First-principles data

When SrAl2O4 (P21/c) is calculated with r2SCAN meta-GGA, the ΔHf is -3.33 eV per atom. Experiment gives SrAl2O4 (P21) a formation enthalpy of -2325 kJ/mol, or -3.442 eV/atom (298 K, Barin's thermochemical tables).
When Sc₃SbO₆ (R3̄) is calculated with HSE06 hybrid DFT, the calculated minimum direct band gap is 2.93 eV and the calculated energy gap including spin-orbit interaction is 2.83 eV.